Crystal & Space group & Case & Method & Remark & Result & experiment \\
\hline
VGdO$_4$ & #141 & - & PBE+U & - & lattice constant a 7.310 Å; lattice constant c 6.421 Å & a = 7.18, c = 6.33 Å (powder XRD) \\
MgSnO2 & P4mm & - & MACE-MPA-0+D3(BJ) (machine-learned potential) & - & volume 17.1 Å³ per atom & - \\
cubic perovskite SnPbO$_3$ & #221 & pressurized to 9 GPa & HSE06@PBE & - & computed band gap 3.61 eV & SnPbO3 (Fd-3m) at ambient pressure: band gap 2.8 eV (powder, UV-vis diffuse reflectance) \\
Nb$_5$N$_6$ & #193 & - & GGA-PBE & - & lattice constant a 5.225 Å; lattice constant c 10.40 Å; density 7.407 g/cm³; mean distance to the nearest neighbour 2.156 Å; shortest distance from N to its first shell of neighbours 2.145 Å; longest distance from N to its first shell of neighbours 2.199 Å & a = 5.193, c = 10.38 Å (diffraction) \\
NaTl-type ZnLi & - & - & r²SCAN & - & volume 14.3 Å³ per atom & volume 15.14 Å³/atom (diffraction) \\
tetragonal Co$_{6}$RuPtC$_{2}$ & P4/mmm & - & MACE-MPA-0 (machine-learned potential) & without LO-TO splitting & top optical phonon 572 cm⁻¹ & - \\
BiMgLi & #129 & - & HSE06+D3(BJ) & - & computed band gap 0.00 eV & BiMgLi (antifluorite type, F-43m): band gap 0.4 eV \\
FeCoPd2 & Fm-3m & on the lattice of FeCoNi2 & GGA-PBEsol & - & net moment 1.21 μB per atom & - \\
SnVSSe$_3$ & #6 & - & GGA-PBE & - & net moment 0.14 μB per atom & - \\
WO$_2$ & - & isolated sheet & GGA-PBEsol & - & ionization potential 6.32 eV & - \\
SnO$_2$ & #154 & - & GGA-PBEsol & - & computed band gap 1.81 eV & SnO2 (P42/mnm): band gap 3.5 eV (approximate) \\
TiN & - & +1.5% (110) biaxial strain & GFN1-xTB (tight binding) & - & volume 9.3 Å³ per atom & unstrained TiN (Fm-3m): volume 9.51 Å³/atom (diffraction) \\